Ti<sub>5</sub>Zn<sub>2</sub>Al (I4/mmm, no. 139) / r2SCAN meta-GGA / energy of formation: -0.26 eV/atom
KCd4Bi3 (P4/mmm) / HSE06 hybrid DFT / calculated band gap: 0.00 eV
Sn<sub>2</sub>Si<sub>5</sub>C<sub>4</sub>Ge<sub>3</sub> (R3m, no. 160), at 1 gigapascals / MACE-MPA-0 (machine-learned potential) / volume: 15.7 Å³/atom
Hf<sub>3</sub>TiPd<sub>12</sub> (P-3m1, no. 164) / MS-PBEl / density of states within about 0.4 eV of the Fermi level: 0.205 states/eV per atom
SrIn2O4 (R-3m) / HSE06 hybrid DFT / calculated smallest direct gap: 2.302 eV; vs lab value: SrIn2O4 (orthorhombic, Pnma): band gap 3.8 eV (powder, UV-vis diffuse reflectance)
SnGeTe4 (P-42c) / r2SCAN0 / calculated smallest direct gap: 0.377 eV
PbSiC<sub>3</sub> (R3m, no. 160) / DFT-LDA / density of states within about 0.2 eV of the Fermi level: 0.290 states/eV per atom
CoNi5S8 (F-43m) / DFT (PBEsol) / calculated band gap: 0.00 eV
MgHg<sub>4</sub>SeTe<sub>4</sub> (Imm2, no. 44) / DFT (PBEsol) / energy of formation: -0.31 eV/atom
K<sub>2</sub>NaHfOF<sub>5</sub> (I4mm, no. 107) / DFT (PBEsol) / hole mass (harmonic mean over directions): 3.705 m_e
Mo<sub>2</sub>Al<sub>3</sub> (I4/mmm, no. 139), at 6 gigapascals / PET-OMAD-S (machine-learned potential) / volume: 14.6 Å³/atom
Bi<sub>2</sub>Sb<sub>2</sub>Se<sub>3</sub>Te<sub>3</sub> (Imm2, no. 44) / OFR2 / density of states within about 0.2 eV of the Fermi level: 0.598 states/eV per atom
Ru<sub>2</sub>In<sub>3</sub>Pb (Pmma, no. 51) / DFT (PBEsol) / calculated band gap: 0.00 eV
CsOsF<sub>6</sub> (R-3m, no. 166), under uniaxial strain of -0.5% in the [1-100] direction / AM05 / volume: 18.8 Å³/atom
Sr3Ga (P4/mmm) / HSE12s / density of states within about 0.2 eV of the Fermi level: 0.669 states/eV per atom / shear modulus (Hill average): 11.67 GPa / Young's modulus (Hill average): 28.58 GPa / elastic constant C11: 33.90 GPa / elastic constant C12: 9.96 GPa / elastic constant C13: 10.91 GPa
IrCo<sub>2</sub>AgAl<sub>4</sub> (C2, no. 5) / HSE06 hybrid DFT (remark: doubtful: it includes the strain energy of another functional's geometry) / energy relative to the R-3m order: -15.78 meV/atom